DFT results

Q: What does GGA-PBEsol give for CrVO4-type iron phosphate (non-spin-polarized)?
A: The volume per atom is 9.5 Å3/atom.
In the lab, FePO4 (P3121) shows a volume of 13.94 Å³/atom (diffraction).

Task: estimate the LDA result for Si (silicon) (remark: without LO-TO splitting).
Answer: highest Γ-point phonon frequency 514 cm-1
In the lab, Si (Fd-3m) shows a highest zone-centre phonon of 520.2 cm⁻¹ (diamond, single crystal, 298 K, Raman scattering).

Task: estimate the PBE+D3(BJ) result for gray selenium (Se) (under biaxial strain of -0.8% in the (0001) plane).
Answer: volume per atom 24.1 Å3/atom
In experiments on unstrained Se (P3221), the volume is 27.10 Å³/atom (diffraction).

Q: What does GGA-PBEsol give for PbRuO3 [Pm-3m] (at 5 GPa)?
A: The magnetic moment is 0.21 μB per atom.

Q: What does revTPSS give for NiPtGeSi [P2_1/m] (ε_[010] = +3%, uniaxial)?
A: The density of states within about 0.2 eV of the Fermi energy is 0.377 states/eV per atom.

Q: What does GGA-PBE give for the gold indium antimonide Au3In2Sb [C2/m]?
A: The volume per atom is 22.7 Å3/atom.

Q: What does MS2 give for ordered Sn0.25Ge0.25Si0.5O2 [Imm2]?
A: The directionally averaged hole effective mass (harmonic mean) is 1.362 mₑ.

Q: What does GGA-PBEsol give for ordered KTa0.5Nb0.5O3 [P4/mmm]?
A: The bulk modulus B0 is 197 GPa.

Task: estimate the PBE0 result for PbGeTi2O6 [I4mm].
Answer: theoretical band gap Eg 3.75 eV

Task: estimate the rigid-ion Morse (force field) result for ordered Mg0.6Zn0.4O [R-3m].
Answer: wavenumber of the lowest-lying optical phonon at the Brillouin zone centre (negative if imaginary) 98.70 cm-1

Task: estimate the HSEsol result for ordered CuGaS0.5Se1.5 [P3m1].
Answer: theoretical band gap Eg 0.00 eV
Measurements on CuGaS0.5Se1.5 (alloy, I-42d) find a band gap of 1.87 eV (experimental value quoted from Samanta).

Q: What does r²SCAN give for a 2D form of ordered AlTe0.25Se0.25S0.5?
A: The theoretical band gap Eg is 1.74 eV.

Q: What does GGA-PBE give for ordered Ba0.5Sr0.5ZrO3 [Pmm2] (under biaxial strain of -1.5% in the (001) plane)?
A: The theoretical min. direct gap is 3.726 eV.

Task: estimate the GGA-PBEsol result for Cu2O (cuprous oxide) [Pn-3m] (ε_[111] = +1.5%, uniaxial).
Answer: wavenumber of the lowest-lying optical phonon at the Brillouin zone centre (negative if imaginary) 61.89 cm-1

Task: estimate the GGA-PBE result for ZrTa2C3 [Immm].
Answer: lattice constant a 3.209 Å, unit cell dimension b 4.546 Å, c 9.641 Å, ρ 11.55 g/cm3 and mean NN distance 2.249 Å

Q: What does GGA-PBEsol give for RbSbF6 (rubidium hexafluoroantimonate) [R-3] (under biaxial strain of -1.2% in the (10-10) plane)?
A: The c is 7.648 Å, the ρ is 4.115 g/cm3, the mean NN distance is 2.037 Å, the shortest Sb nearest-neighbour distance is 1.909 Å, the longest Sb–X distance (X = first-shell neighbor) is 1.909 Å and the lattice strain perpendicular to the (10-10) planes is 0.662 %.
In experiments on unstrained RbSbF6 (R-3), c = 7.861 Å (single crystal, single-crystal X-ray diffraction).